Computed values

Formula; Symmetry; System; Theory; Result; observed
Ca₅Ge₄; C2/m, #12; -; r2SCAN; bulk elastic modulus 46 GPa; -
K₂Li₂TiSe₄; I-42m, #121; -; r2SCAN+rVV10; "band gap pressure coefficient -2.3 meV/GPa; calculated volume deformation potential of the band gap a_V 0.05 eV; calculated logarithmic volume derivative of the minimum direct bandgap -0.29 eV; bulk modulus (K) 20.0 GPa"; -
SrFe₂F₆; C2/m, #12; -; r2SCAN+U; ⟨μ_spin(Fe)⟩ including induced moments 4 μB; -
LiAgInF6; P42nm; -; r2SCAN; electron effective mass 34.00 mₑ; -
Mg3Ga2Sn2; C2/m; -; r2SCAN; "R at λ = 450 nm 65 %; R at λ = 550 nm 60 %; R at λ = 633 nm 54 %; R at λ = 650 nm 53 %"; -
Mg₂GaAl₉; P4/mmm, #123; -; r2SCAN; "interband contribution to ε_2 at 0.5 eV 219; interband contribution to ε_2 at 0.75 eV 105; interband contribution to ε_2 at 1 eV 55; interband contribution to ε_2 at 1.25 eV 36; interband contribution to ε_2 at 1.5 eV 34; interband contribution to ε_2 at 2 eV 32"; -
Mn₂WSi; P4/mmm, #123; -; r2SCAN; "minimum manganese–silicon bond distance d_min 2.47 Å; minimum manganese–tungsten bond distance d_min 2.53 Å"; -
Y₂ScAlO; P4/mmm, #123; -; r2SCAN; "V_zz(Y) -1.95 ×10²¹ V/m²; η of the EFG at Y 0.27; V_zz(Sc) -4.66 ×10²¹ V/m²; η of the EFG at Sc 0.00; Sc quadrupolar coupling magnitude 24.8 MHz; highest zero-field quadrupole resonance frequency of the Sc nuclei 5.31 MHz"; -
C₆H₂Cl₃OTl; C2/c, #15; -; r2SCAN+rVV10; "shear modulus μ 7.4 GPa; Young's modulus 19.1 GPa; Poisson's ratio ν 0.28; D_calc 3.42 g cm⁻³; bulk modulus (K) 14.3 GPa; universal anisotropy factor A_U 0.83"; -
C₁₅H₁₂N₄O₄; P-1, #2; -; r2SCAN + SOC; "valence-band spin splitting 0.00 meV; coefficient α of the SOC-induced valence-band spin splitting 0.00 eV Å; conduction-band spin splitting 0.00 meV; coefficient α of the linear-in-k spin splitting in the conduction band 0.00 eV Å"; -
potassium nickel phosphate (KNiPO₄); Pna2₁, #33; -; r2SCAN+U; electron effective mass 36.00 mₑ; -
Sc₃CoIn₃Ge₂; P-62m, #189; -; r2SCAN; "V_zz(Sc) -0.72 ×10²¹ V/m²; η of the EFG at Sc 0.72; Sc quadrupolar coupling magnitude 3.84 MHz; highest zero-field quadrupole resonance frequency of the Sc nuclei 0.777 MHz; V_zz(Co) 3.00 ×10²¹ V/m²; η of the EFG at Co 0.00"; -
CsBeAsO₄; Pna2₁, #33; -; r2SCAN; "elastic stiffness C11 95.5 GPa; elastic stiffness C12 52.9 GPa; elastic stiffness C13 44.8 GPa; elastic stiffness C22 85.3 GPa; elastic stiffness C23 19.8 GPa; elastic stiffness C33 99.0 GPa"; -
CrRh₂Ir₅; I4/mmm, #139; 193Ir Mössbauer spectroscopy; r2SCAN; average isomer shift relative to Ir metal 0.58 mm/s; -
C₁₁H₁₃Cl₂N₃O₈; P2₁, #4; -; r2SCAN+rVV10; "n(C 2p) per atom summed over filled states 2.8; centre of gravity of the occupied C 2p states with respect to the top of the valence band -5.46 eV; n(H 1s) per atom summed over filled states 0.6; centre of gravity of the occupied H 1s states with respect to the top of the valence band -6.65 eV; n(O 2p) per atom summed over filled states 4.7; centre of gravity of the occupied O 2p states with respect to the top of the valence band -3.76 eV"; -
ZnSbO2Br; P21/m; -; r2SCAN+rVV10; "valence-band hole effective mass at an angle of 9° to a 0.68 mₑ; m_h* along b 1.4 mₑ; m_h* (9° from c*) 3.3 mₑ"; -
U₃Co₂Si₇; Cmmm, #65; -; r2SCAN; "average atomic basin volume of uranium from Bader analysis 19.5 Å3; average atomic basin volume of cobalt from Bader analysis 13.7 Å3; average atomic basin volume of silicon from Bader analysis 15.8 Å3"; -
Fe₆BC; Pmc2₁, #26; -; r2SCAN; volume per atom 10 Å^3/atom; -
CsPa₂Br₈; P-1, #2; -; r2SCAN+rVV10; saturation magnetic polarisation J_s 0.080 T; -
WMoMn₂P₄; P-6m2, #187; -; r2SCAN; "minimum manganese–phosphorus bond distance d_min 2.37 Å; minimum molybdenum–phosphorus bond distance d_min 2.46 Å; minimum tungsten–phosphorus bond distance d_min 2.46 Å"; -
Pb(OH)Cl; Pnma; -; r2SCAN; "electron DOS mass m_de 1.9 mₑ; effective density of states for electrons at room temperature 6.8e+19 per cm³; energy separation between the two lowest conduction bands 0.00 eV; hole effective mass m_h* 1.6 mₑ; hole density-of-states effective mass 2.5 mₑ; N_V (300 K) 9.7e+19 per cm³"; -
Ta₃Nb₄Au; Pmmm, #47; -; r2SCAN; "interband contribution to ε_2 at 0.5 eV 140; interband contribution to ε_2 at 0.75 eV 88; interband contribution to ε_2 at 1 eV 52; interband contribution to ε_2 at 1.25 eV 36; interband contribution to ε_2 at 1.5 eV 28; interband contribution to ε_2 at 2 eV 20"; -
EuRuGa; P4/nmm; -; r2SCAN; ⟨ε_2^inter⟩ (800–2500 nm) 19; -
Pd2PtAl2; Cmc21; -; r2SCAN; "Drude plasma energy ħΩ_p 4.66 eV; root mean square (RMS) electron velocity on the Fermi surface 6.55 ×10⁵ m/s; λ × ρ_0 15.9 ×10⁻¹⁶ Ω m²; ω_p,min 4.26 eV; largest principal value of ω_p 5.17 eV; ρλ along the most favorable axis 13.2 ×10⁻¹⁶ Ω m²"; -
Nb₃Co₄B₇; Cmcm, #63; -; r2SCAN; volume per atom 9 Å^3/atom; volume 9.40 Å³/atom (diffraction)
CrV2O6; Pc; -; r2SCAN+U; "average Bader charge of Cr 1.94 e; average Bader charge of V 2.29 e; average Bader charge of O -1.09 e"; -
K₃PuBr₇; Cm, #8; -; r2SCAN+rVV10; Pu magnetic moment 4.07 μB; -
Ho2RhIn8; P4/mmm; -; r2SCAN; "V_zz(Rh) 0.20 ×10²¹ V/m²; η of the EFG at Rh 0.00"; -
spinel mercury chromium selenide; -; -; r2SCAN + SOC; spin contribution to the magnetization 0.44 T; saturation moment per atom 0.8 μB (spinel)
C₁₄H₁₃NO₆Zn; P-1, #2; -; r2SCAN+rVV10; "K/μ 2.53; speed of longitudinal sound waves 4.78 km s⁻¹; transverse sound velocity 2.43 km s⁻¹; average sound speed v_avg 2.73 km s⁻¹; Debye temperature 386 K; minimum lattice thermal conductivity 1.2 W m-1 K-1"; -
MgCrRu2; P4/mmm; -; r2SCAN; "R at λ = 450 nm 64 %; R at λ = 550 nm 63 %; R at λ = 633 nm 64 %; R at λ = 650 nm 65 %"; -
MgHfIn₂; P4/mmm, #123; -; r2SCAN; "shear modulus μ 50.5 GPa; Young's modulus 126 GPa; Poisson's ratio ν 0.24; D_calc 8.49 g cm⁻³; bulk modulus (K) 81.8 GPa; universal anisotropy factor A_U 0.02"; -